compound	space group	system	measured	functional	result
ordered ScIn0.5Ga0.5O3	No. 164	-	-	vdW-DF-C09	V/N 12.3 Å³/atom
cubic argentous oxide	No. 224	-	volume = 17.98 Å³/atom (diffraction)	DFT-r2SCAN	V/N 17.9 Å³/atom
D022 tantalum trialuminide	No. 139	[110] axis strained uniaxially by -1%	unstrained TaAl3 (D0_22, I4/mmm): a = 3.851, c = 8.558 Å; unstrained TaAl3 (I4/mmm): density = 7.02 g/cm³ (298 K)	DFT-PBEsol	a 3.812 Å; c 8.518 Å; theoretical density 7.029 g/cm^3; average distance from each atom to its closest neighbor 2.680 Å; shortest Al–neighbor distance in the first coordination shell 2.680 Å; first-shell Al bond distance (max.) 2.858 Å
ordered Ga0.5Al0.5N	No. 156	+1.5% (11-20) biaxial strain	-	GW (G0W0 from PBE)	computed band-gap energy 3.75 eV
CrNbC	No. 156	constrained to the NbVC lattice	-	DFT-PBE	mean density of states in a window of roughly ±0.2 eV centred on EF 0.545 states/eV per atom; average vF 3.525 10⁵ m/s
ordered ZnSn0.5Ge0.5O3	No. 146	+1.5% (10-10) biaxial strain	-	SevenNet-0 (machine-learned potential)	V/N 11.0 Å³/atom
Al8Cu4Th	No. 139	-	-	DFT-r2SCAN	mean density of states in a window of roughly ±0.4 eV centred on EF 0.370 states/eV per atom; G_VRH 59.74 GPa; Young's modulus (Voigt–Reuss–Hill average) 152.7 GPa; elastic constant C11 207.5 GPa; elastic constant C12 67.79 GPa; elastic constant C13 74.64 GPa
GeSb2SeTe3	-	isolated sheet, εxx = +1%, other strain components zero, x ∥ shortest lattice vector	-	CHGNet 0.3.0 (machine-learned potential)	strain energy 0.125 meV/atom; in-plane uniaxial stress (+ tensile, − compressive) 0.174 N/m